Q: What does SevenNet-0 (machine-learned potential) give for Bi$_4$Se$_3$O$_4$ [Amm2] (under biaxial strain of -1.2% in the (010) plane)?
A: The average volume per atom is 20 Å³/atom.

Task: estimate the DFT (PBEsol) result for wurtzite GaP [P63mc].
Answer: average volume per atom 20 Å³/atom
Measurements on GaP (F-43m) find a volume of 20.24 Å³/atom (diffraction).

Q: What does r2SCAN meta-GGA give for Fr$_2$HfF$_6$ [P-3m1]?
A: The average volume per atom is 21 Å³/atom.

Task: estimate the DFT (PBEsol) result for Ba$_2$ZnWS$_6$ [Fm-3m].
Answer: average volume per atom 22 Å³/atom

Task: estimate the r2SCAN+D3(BJ) result for CuAgAl$_2$C$_2$O$_2$Cl$_8$ [P1] (-1.5% [010] uniaxial strain).
Answer: average volume per atom 23 Å³/atom

Task: estimate the AM05 result for C54 TiSi2 [Fddd] (-1.2% biaxial strain in the (001) plane).
Answer: average volume per atom 13 Å³/atom
In the lab, unstrained TiSi2 (Fddd) shows a volume of 14.14 Å³/atom (diffraction).

Q: What does WC give for Sr2CAs2ClBr [Cm] (-0.5% uniaxial strain along [010])?
A: The average volume per atom is 29 Å³/atom.

Q: What does PET-OMAD-S (machine-learned potential) give for LaSc2Ga3 [P4/mmm]?
A: The average volume per atom is 20 Å³/atom.